Hf₆ON₂ (space group P-31m)
functional: r2SCAN
phonon-limited resistivity at 300 K: 44 μΩ cm

Ba3Nb2O7 (space group I4/mmm)
functional: HSE06
density: 6.57 g/cm³
energy above competing phases: 33 meV/atom

CuV₂O₆ (space group P-1), gap: HSE06
functional: Meep, on r2SCAN+U with the gap of HSE06
mask's difference in best focus between two pitches: 11.4 nm
contrast of the mask's dense lines: 100 %

LiPrIn₂ (space group Fm-3m)
functional: r2SCAN+rVV10
shear modulus: 16 GPa
Young's modulus: 43 GPa

Ba₂NdAlO₅ (space group P2₁)
functional: r2SCAN+rVV10
bulk modulus: 69 GPa

4H-BaMnO3 (space group P63/mmc)
functional: r2SCAN+U
net moment: 0.0 μB/atom

LuGaO₃ (space group P6₃cm), temperature: 300, mass of: Lu, mass: 69.7
functional: Boltzmann equation in r2SCAN, with Lu's mass set to 69.7
share of the lattice thermal conductivity that is tunnelling between modes at 300 K by the Boltzmann equation in r2SCAN, with one element's mass changed: 5.04 %
share of the heat-carrying phonons' scattering that is by four-phonon collisions at 300 K by the Boltzmann equation in r2SCAN, with one element's mass changed: 2.8 %
free path beyond which half of the heat is carried at 300 K by the Boltzmann equation in r2SCAN, with one element's mass changed: 122.4 nm
lattice thermal conductivity along a at 300 K by the Boltzmann equation in r2SCAN, with one element's mass changed: 14.04 W/(m K)
lattice thermal conductivity along b at 300 K by the Boltzmann equation in r2SCAN, with one element's mass changed: 14.04 W/(m K)
lattice thermal conductivity along c at 300 K by the Boltzmann equation in r2SCAN, with one element's mass changed: 19.16 W/(m K)

Ti₂ReHg(100) surface (space group Fm-3m)
functional: r2SCAN+rVV10
work function: 4.0 eV

Ba₅B₄O₁₀F₂ (space group C2/c)
functional: HSE06
calculated band gap: 6.3 eV

Cu₃TiTe₄ (space group P-43m)
functional: r2SCAN
density: 5.98 g/cm³
energy above competing phases: -4 meV/atom
cohesive energy: 3.58 eV/atom
states at Fermi level: 0.95 per eV per atom

In2Te2Se (space group Cc)
functional: r2SCAN
calculated band gap: 1.4 eV

TaNi₄Al₃ (space group R-3m)
functional: r2SCAN, Reuss's bound at 300 K
Reuss bulk modulus at 300 K by r2SCAN: 179.3 GPa

Tl4SiS4 (space group Cc), (010) surface
functional: r2SCAN+rVV10
surface energy: 0.3 J/m2

Cu2MgSiS4 (space group Pmn21)
functional: TASK
calculated excess of the least direct gap over the band gap in TASK: 0.11 eV

ordered Hf₀.₅Zr₀.₅O₂(10-1) surface (space group P2₁/c)
functional: r2SCAN
surface energy: 1.4 J/m2

Gd₂(CN₂)NBr (space group Cmmm)
functional: r2SCAN
shear modulus: 35 GPa
Young's modulus: 94 GPa

Ca2Ge3O8 (space group C2/m)
functional: HSE06
calculated band gap: 5.0 eV

SbB₃O₆ (space group C2)
functional: r2SCAN+rVV10
energy of formation: -2.3 eV/atom

V₂SnC MAX phase
functional: PBEsol
shear modulus: 79 GPa
Young's modulus: 201 GPa

stannite-type CuZn₂InS₄
functional: r2SCAN
density: 4.46 g/cm³
energy above competing phases: 5 meV/atom
cohesive energy: 3.44 eV/atom

Mg4Nb2O9 (space group P-3c1)
functional: Boltzmann equation in the hybrid HSE06
share of the lattice thermal conductivity that is tunnelling between modes at 300 K by the Boltzmann equation in HSE06: 9.29 %
ratio of the best direction's lattice thermal conductivity to the worst's at 300 K by the Boltzmann equation in HSE06: 1.08
lattice thermal conductivity in its worst direction at 300 K by the Boltzmann equation in HSE06: 6.92 W/(m K)
mean width of the phonons, as a share of their frequency, in HSE06 at 300 K: 1.9 %
mean lattice thermal conductivity in HSE06 at 300 K: 7.1 W/(m K)

KBaSb (space group P-62m)
functional: r2SCAN+rVV10
bulk modulus: 25 GPa

FeGa2Al6 (space group P-62m)
functional: r2SCAN+rVV10
largest atomic moment: 0.92 μB
magnetisation: 0.00 T
size of the spin polarisation at Fermi level: 0.00 %
lead of parallel spins over the best other order: -18 meV per magnetic atom

LuZn3P3 (space group Cmcm), no spin
functional: r2SCAN
density: 5.82 g/cm³
cohesive energy: 3.41 eV/atom

chalcopyrite AgGaSe₂
functional: Boltzmann equation in r2SCAN
share of the lattice thermal conductivity that is tunnelling between modes at 300 K by the Boltzmann equation in r2SCAN: 15.11 %
ratio of the best direction's lattice thermal conductivity to the worst's at 300 K by the Boltzmann equation in r2SCAN: 1.15
lattice thermal conductivity in its worst direction at 300 K by the Boltzmann equation in r2SCAN: 0.74 W/(m K)
mean width of the phonons, as a share of their frequency, at 300 K by the Boltzmann equation in r2SCAN: 5.08 %
mean lattice thermal conductivity at 300 K by the Boltzmann equation in r2SCAN: 0.81 W/(m K)
measured: thermal conductivity = 1.1 W/(m K) (295 K, earlier value)

BaCuInF7 (space group C2/c)
functional: Boltzmann equation in the hybrid HSE06
remark: without scattering by spins
ratio of the best direction's lattice thermal conductivity to the worst's at 300 K by the Boltzmann equation in HSE06: 2.07
lattice thermal conductivity in its worst direction at 300 K by the Boltzmann equation in HSE06: 0.83 W/(m K)
mean lattice thermal conductivity in HSE06 at 300 K: 1.3 W/(m K)

CuHg₂AlS₄ (space group I-4)
functional: r2SCAN's bands fitted to HSE06's (with spin-orbit coupling)
band gap of the bands used, in HSE06 with spin-orbit coupling: 1.37 eV

CaLa2Bi2 (space group I4/mmm)
functional: r2SCAN, from the optical spectrum
plasma energy of the free electrons: 1.98 eV

TiNbO₄ (space group Cmmm)
functional: r2SCAN, from the optical spectrum
plasma energy of the free electrons: 3.17 eV

In5Se8 (space group F-43m)
functional: r2SCAN+rVV10
ratio of the second-greatest to the greatest of the three principal plasma energies: 1
share of sunlight that a flat surface absorbs: 76 %
transmittance of daylight through a film 10 nm thick: 73 %
plasmonic quality −ε1/ε2 at 633 nm: 0.00
reflectance at 633 nm: 22 %
contrast of the reflectance between polarisations at 633 nm: 0 points

BaV₄O₉ (space group P2/c)
functional: Meep, on r2SCAN+U with the gap of HSE06
wire-grid extinction ratio at 365 nm: 2.9 dB
wire-grid transmittance at 365 nm: 87 %

Ag₂HgGeSe₂S₂ (space group C2)
functional: r2SCAN+rVV10
volume: 24 Å³/atom